Simulation summary

[N12] CdSn₃S₄ (R3̄m) (remark: doubtful: the gap is so narrow that the bands may be inverted): directionally averaged hole effective mass (harmonic mean) = 0.253 mₑ
[HSE06] CsNa₂Au₃Sb₂ (R3̄m): absorption edge at α = 10 μm⁻¹ = 1.608 eV, reflectivity at 589 nm = 41.20 %, n at 589 nm = 4.000, absorption index k at 589 nm = 1.487, n at 193 nm = 1.171, absorption index k at 193 nm = 1.329
[PET-OMat-S (machine-learned potential)] TiIr₂Ga (I4/mmm), -1% uniaxial strain along [001]: total energy per atom referenced to zero strain = 0.715 meV per atom, uniaxial stress σ (positive in tension) = -1.526 GPa
[PBEsol] YRu₂GeC (Cmcm): formation energy from the elements = -0.51 eV/atom
[B1WC] Al3B2P5 (I-4m2): calculated electronic band gap = 1.44 eV
[LDA] Hf₂GeSiO₈ (P4̄m2), +1% biaxial strain in the (001) plane: directionally averaged hole effective mass (harmonic mean) = 3.140 mₑ
[MACE-MPA-0 (machine-learned potential)] V3WSi2C6 (P3m1), P3m1 order with 8% unlike pairs: formation energy from the elements = 0.05 eV/atom
[MEAM (force field)] Mo₃Pt₅ (Pbam): θD from elastic constants = 291.1 K
[BEEF-vdW] Ga₂Al₂AsSb₃ (Fmm2): calculated electronic band gap = 0.28 eV
[HSE06+D3] monoclinic benzene (C6H6) (P21/c), -1.5% biaxial strain in the (001) plane: V/N = 9.4 A^3/atom; vs observed: unstrained C6H6 (P21/c): volume 8.31 Å³/atom (120 K, diffraction)
[PBEsol] Fe2CoPd (Cmmm), +1% biaxial strain in the (001) plane: near-Fermi-level density of states (DOS, window half-width ≈ 0.2 eV) = 0.733 states/eV per atom, near-EF spin polarization = -58.49 %, largest on-site spin moment = 2.818 μB, total energy per atom referenced to zero strain = 2.266 meV per atom, average in-plane normal stress (+ tensile, − compressive) = 3.142 GPa
[PBEsol] SrCaNi₂Al₆ (Amm2), on the lattice of SrCaPt2Al6: calculated electronic band gap = 0.00 eV
[r²SCAN] NaLiTa2O6 (R3), R3 order with 100% unlike pairs: V/N = 11.3 A^3/atom
[PBEsol] MoNi3 (P63/mmc): transverse acoustic velocity vT in polycrystalline form = 3.228 km/s, θD from elastic constants = 477.4 K
[PBEsol] BaPbAu₂As₂ (P3̄m1): V/N = 24.6 A^3/atom
[HSE06] ZrSc2Pt3Cd3 (Amm2): formation energy from the elements = -0.82 eV/atom
[HSE06] CoPtNi₃Al₃ (Amm2), +1.5% biaxial strain in the (010) plane, other dimensions held: near-Fermi-level density of states (DOS, window half-width ≈ 0.2 eV) = 0.391 states/eV per atom, total energy per atom referenced to zero strain = 7.364 meV per atom, average in-plane normal stress (+ tensile, − compressive) = 6.196 GPa
[PBEsol] Cs₂SI₂Br₄ (I4/mmm): calculated smallest direct gap = 1.033 eV
[MACE-MPA-0 (machine-learned potential)] In2Ga5N7 (R3m) (remark: without LO-TO splitting): top zone-centre optical mode = 691 1/cm
[BEEF-vdW] Fe₄Pt₃Ag₂ (C2/m): net magnetization = 1.41 Bohr magnetons per atom
[r²SCAN] Ca₄Ni₄Al (C2/m), +1.5% biaxial strain in the (010) plane (remark: doubtful): near-Fermi-level density of states (DOS, window half-width ≈ 0.2 eV) = 0.504 states/eV per atom
[r²SCAN] Mn₃Fe₂Ni₂ (R3m): formation energy from the elements = 0.47 eV/atom
[r²SCAN] Sn₂BO₃Br (P321): volumetric mass density = 4.576 g/cc, average nearest-neighbor distance ⟨dNN⟩ = 1.902 Å, unit cell dimension a = 4.876 Å, unit cell dimension c = 6.628 Å, average of the 3 shortest interatomic distances from the Sn site = 2.233 Å
[HSE06+D3] beryllium telluride (BeTe) (P3̄m1): calculated electronic band gap = 2.56 eV; vs observed: BeTe (zincblende, F-43m): band gap 2.7 eV
[PBEsol] TiWNi₂Al₄ (Pmm2): near-Fermi-level density of states (DOS, window half-width ≈ 0.2 eV) = 0.616 states/eV per atom
[PBEsol] CsBH₂F₂ (P1): effective mass of electrons = 0.92 mₑ
[PBEsol] HfZrMo4O16 (C2), +0.5% biaxial strain in the (001) plane: V/N = 12.9 A^3/atom
[r2SCAN+D3(BJ)] AuS₂Cl (C222₁), +0.5% uniaxial strain along [100]: median ħω of optical transitions = 2.470 eV, total energy per atom referenced to zero strain = 0.189 meV per atom, uniaxial stress σ (positive in tension) = 0.566 GPa
[MEAM (force field)] Pt2Al (Pnma), +1% biaxial strain in the (100) plane: total energy per atom referenced to zero strain = 3.093 meV per atom, average in-plane normal stress (+ tensile, − compressive) = 3.448 GPa
[PBEsol] FeCo₃Ge (Cmcm): calculated electronic band gap = 0.00 eV
[PBEsol] Pt₂AgIn₄ (R3̄m): near-Fermi-level density of states (DOS, window half-width ≈ 0.2 eV) = 0.422 states/eV per atom, modulus of rigidity (Hill average) = 22.39 GPa, modulus of elasticity (Hill average) = 62.08 GPa, elastic modulus C11 = 106.4 GPa, elastic modulus C12 = 80.61 GPa, elastic modulus C13 = 74.68 GPa
[GAM] Zn5In2O8 (I-4m2): effective mass of electrons = 0.15 mₑ